{"compound": "BaInBrF", "space_group": "Cmcm", "method": "r2SCAN", "atomic volume [Å³ per atom]": 28.5}
{"compound": "SiC", "space_group": "P6₃", "method": "r2SCAN", "atomic volume [Å³ per atom]": 10.7, "measured": "SiC (R3m): volume = 10.36 Å³/atom (diffraction)"}
{"compound": "ZrScLi₂Sb₈O₁₅N", "space_group": "C2", "method": "r2SCAN+rVV10", "atomic volume [Å³ per atom]": 15.7}
{"compound": "Co₂FeB", "space_group": "Pnma", "method": "r2SCAN", "atomic volume [Å³ per atom]": 9.5}
{"compound": "HfCa₂N₂", "space_group": "R3̄m", "method": "r2SCAN+rVV10", "atomic volume [Å³ per atom]": 16.8}
{"compound": "CsZnIn2P3", "space_group": "Ama2", "method": "r2SCAN", "atomic volume [Å³ per atom]": 26.3}
{"compound": "Hf₄Cr₃Ag₂Si₃O₂₄", "space_group": "Pnc2", "method": "r2SCAN", "atomic volume [Å³ per atom]": 15.3}
{"compound": "AlMg₂CuTe₄", "space_group": "I4̄", "method": "r2SCAN+rVV10", "atomic volume [Å³ per atom]": 30.1}
{"compound": "Ga₄In₂O₉", "space_group": "P6₃/mcm", "method": "r2SCAN", "atomic volume [Å³ per atom]": 11.0}
{"compound": "ZnHg₄As₂I₄", "space_group": "I4̄", "method": "r2SCAN+rVV10", "atomic volume [Å³ per atom]": 34.1}
{"compound": "RbSrTiNbO6", "space_group": "Cm", "method": "r2SCAN", "atomic volume [Å³ per atom]": 12.9}
{"compound": "InRh₃Mg₃", "space_group": "R3̄m", "method": "r2SCAN", "atomic volume [Å³ per atom]": 17.2}